Simulation summary

Compound	Symmetry	System	Theory	Calculated VBM–CBM gap [eV]	observed
Zn$_{2}$PN$_{3}$	No. 36	+2% biaxial strain in (010), no Poisson relaxation	r²SCAN+D4	2.81	unstrained Zn2PN3 (Cmc21): band gap = 3.7 eV (powder, diffuse reflectance)